DFT results

V2Cu (space group Fmmm) / PET-MAD-S 1.6 (machine-learned potential) / formation energy 0.03 eV per atom
monoclinic Li₂Lu₂STe₃ (space group C2, No. 5) / HSE06 / calculated smallest direct gap 3.171 eV
tetragonal BaSr₃Br₄I₄ (space group I4mm, No. 107) / r2SCAN (remark: doubtful) / hole mass (harmonic mean over directions) 0.986 m_e
chalcopyrite CuBSe₂ (space group I4̄2d, No. 122), +1.5% strain applied along the [110] axis / RS-DDH / calculated band gap 2.22 eV
trigonal RbCdIrCl₆ (space group P312, No. 149) / PBEsol / volume 29.3 Å³ per atom
monoclinic Bi₆S₂Se₂Te₅ (space group C2/m, No. 12) / r2SCAN+D3(BJ) / mean electron effective mass 0.16 electron masses
rhombohedral SrNi₂Si (space group R3̄m, No. 166) / HSE06 / volume 18.2 Å³ per atom
BaLaCu2Ge2 (space group P-3m1) / r2SCAN / volume 24.1 Å³ per atom
orthorhombic SiS₂, -1.5% strain applied along the [010] axis / r2SCAN+D4 / volume 24.4 Å³ per atom [measured: unstrained SiS2 (Ibam): volume = 24.96 Å³/atom (diffraction)]
Hf2RhAu (space group P4/mmm) / PET-OMAD-S (machine-learned potential) (remark: doubtful: it relaxed to a cell whose proportions differ from the given one's by over 8%) / bulk modulus 152 GPa
monoclinic Zn₃Al₃Sb₂AsSe₃ (space group Cm, No. 8) / PBEsol / mean electron effective mass 0.10 electron masses
rhombohedral K₄CdAs₂ (space group R3̄m, No. 166), under an applied pressure of 6 GPa / optB88-vdW / calculated smallest direct gap 1.163 eV
monoclinic ZrNb₃Pd₄Ga₄ (space group Cm, No. 8) / PBEsol / formation energy -0.53 eV per atom
Ti3Mo2Al (space group P4/mmm) / LDA / formation energy -0.26 eV per atom
orthorhombic Ga₅AlP₄Sb₂ (space group Pmm2, No. 25), biaxially strained by +0.75% in the (001) plane / r2SCAN (remark: without LO-TO splitting) / highest zone-center phonon frequency 408 cm⁻¹
tetragonal CaSc₂Rh₃ (space group P4/mmm, No. 123) / PBEsol / elastic constant C33 177.3 GPa / elastic constant C44 47.32 GPa / Poisson's ratio (Hill average) 0.314 / longitudinal speed of sound in a polycrystal 5.063 km/s / transverse speed of sound in a polycrystal 2.638 km/s / elastic Debye temperature 341.0 K